[r2SCAN] Ag₂AuZr in Pmm2: length of lattice vector a = 3.062 angstrom, b-axis length = 3.724 angstrom, length of lattice vector c = 6.538 angstrom, theoretical density = 11.23 g/cc, mean NN distance = 2.867 angstrom
[HSE03] Na₂Se in P-3m1: volume = 31.6 Å³ per atom; vs experiment: Na2Se (Fm-3m): volume = 26.31 Å³/atom (diffraction)
[optB88-vdW] In₄P₃As in R-3m: DOS within ~0.2 eV of EF = 0.507 states/eV per atom
[r²SCAN+rVV10] Pt3NbSe2Te6 in P3m1: theoretical density = 8.908 g/cc, mean NN distance = 2.695 angstrom, length of lattice vector a = 3.753 angstrom, length of lattice vector c = 24.47 angstrom, avg. NN distance at the Nb site (6 neighbors) = 2.804 angstrom
[BEEF-vdW] RuSc₂P in Amm2: volume = 17.7 Å³ per atom
[PBEsol] Mo₃Nb₂Si in Cmmm: aggregate compressional wave velocity VP = 6.113 km s⁻¹, S-wave velocity of the polycrystalline material = 2.956 km s⁻¹, θD^el = 396.8 K
[PBEsol] half-Heusler PtMgSb: volume = 20.6 Å³ per atom
[r²SCAN+SOC] Mo₂WTaN₄ in P-3m1: formation energy = -0.54 eV atom⁻¹